DFT results

| compound | space group | case | theory | remark | result | expt. |
|---|---|---|---|---|---|---|
| Sc2Os3Si | P63/mmc | (10-11) surface | DFT (r2SCAN) | - | surface energy 2.13 J/m² | - |
| orthorhombic thorium sesquisulfide (Th$_2$S$_3$) | #62 | - | DFT (r2SCAN) | - | E$_{form}$ -2.23 eV/atom | formation enthalpy -1082.7 kJ/mol, or -2.2443 eV/atom (298 K) |
| perovskite lanthanum tungsten nitride | - | - | r²SCANh | - | calculated energy gap 2.09 eV | band gap 1.2 eV (powder) |
| tetragonal ScNb$_4$C$_4$N | #139 | - | DFT (r2SCAN) | - | bulk modulus B 287 GPa | - |
| layered LiTiO2 | R-3m | - | DFT (r2SCAN) | the magnetic order is undecided | largest atom-resolved magnetic moment 0.65 Bohr magnetons; magnetic polarization J 0.00 T; absolute spin polarisation at the Fermi level 0.00 %; min(E$_{non}$-FM) − E$_{FM}$ -4 meV per magnetic atom | - |
| hexagonal sodium peroxide (Na$_2$O$_2$) | #189 | - | DFT (r2SCAN) | - | volumetric heat capacity at 298 K in the harmonic approximation (r2SCAN) 2.86 MJ/(m³·K) | - |
| Ag2MgGeS4 | I-42m | - | r²SCAN, without spin-orbit coupling, over all directions | - | electron effective mass m* 0.25 m0 | - |
| monoclinic PtSnO$_4$ | #13 | - | hybrid DFT (HSE06) | - | calculated energy gap 2.29 eV | - |